DFT results

Bi2Sb2Se3S3 [Cm], freestanding sheet, N = 2 layers by PBE0@PBE (remark: doubtful) => valence band maximum below the vacuum level 6.11 eV
zinc blende boron phosphide, (110) surface, 16.0 Å thick film by r2SCAN => valence band maximum below the vacuum level 5.68 eV
ZrS2, neutral Zr vacancy in a sheet, 36-atom cell by PBEsol (remark: doubtful) => valence band maximum below the vacuum level 6.40 eV
Bi2Sb2SeTe5 [C2/m], freestanding sheet, N = 2 layers by rev-vdW-DF2 => valence band maximum below the vacuum level 5.16 eV
Sn2GeSi [R3m], (11-20) surface, 6.4 Å film, hydrogen-capped by HSEsol => valence band maximum below the vacuum level 5.07 eV
Sc2AlN3 [P-3m1], (10-10) surface, 8.1 Å thick film by PBEsol => valence band maximum below the vacuum level 3.96 eV
wurtzite MgTe [P63mc], (10-10) surface, 4.0 Å film by PBE+D3 => valence band maximum below the vacuum level 5.80 eV
BeZnSe2 [P3m1], (11-20) surface, 5.8 Å thick film by RPBE => valence band maximum below the vacuum level 5.89 eV
CaAsTe3 [R-3], freestanding sheet, number of layers: 1 by HSE06@PBE => valence band maximum below the vacuum level 5.89 eV
In2AlP3 [Cc], (010) surface, 3.5 Å thick film by PBEsol => valence band maximum below the vacuum level 5.53 eV
β-H2NiO2, freestanding sheet, N = 2 layers by r2SCAN+rVV10 => valence band maximum below the vacuum level 2.83 eV
MgZnTe2 [P3m1], (11-20) surface, 6.6 Å film by HSE06@PBE => valence band maximum below the vacuum level 6.06 eV
Ga2PAs, (100)-oriented slab, film thickness ca. 8 Å, Miller–Bravais indices {11-20} in the hexagonal parent, Sb substitution at the outermost As positions by revPBE => valence band maximum below the vacuum level 5.10 eV
Mg3NiC4 [Immm], (010) surface, 8.6 Å thick film by PBE => valence band maximum below the vacuum level 4.07 eV
Zn2SSe [P3m1], (11-20) surface, 7.8 Å thick film by LDA => valence band maximum below the vacuum level 6.20 eV
Al2AsBi [P3m1], (11-20) surface, 8.6 Å film by B3LYP => valence band maximum below the vacuum level 5.19 eV
ZnSiN2 [R3m], (11-20) surface, 4.6 Å film by PBEsol => valence band maximum below the vacuum level 5.61 eV
HfSiC2 [R3m], (11-20) surface, 6.6 Å film by PBEsol => valence band maximum below the vacuum level 3.87 eV
gamma-GaSe [R3m], sheet, 1 layer by PBEsol+D3+SOC => valence band maximum below the vacuum level 5.79 eV [experiment: GaSe (P-6m2): ionisation energy = 5.4 eV (ultraviolet photoemission in ultrahigh vacuum)]
CdZnTe2 [P3m1], (11-20) surface, 4.4 Å thick film by r2SCAN => valence band maximum below the vacuum level 5.86 eV
InGa3As2Sb2 [P3m1], (11-20) surface, 6.4 Å film by PBE => valence band maximum below the vacuum level 4.94 eV
rhombohedral BiAlO3, (11-20) surface, 8.0 Å thick film by PBE+D4 => valence band maximum below the vacuum level 5.75 eV
wurtzite gallium phosphide, (11-20) surface, 5.7 Å thick film by HSE06@PBE => valence band maximum below the vacuum level 6.10 eV [experiment: GaP (F-43m): ionisation energy = 5.86 eV]
InAl2P2As [P3m1], (11-20) surface, 6.0 Å thick film by HSEsol => valence band maximum below the vacuum level 5.91 eV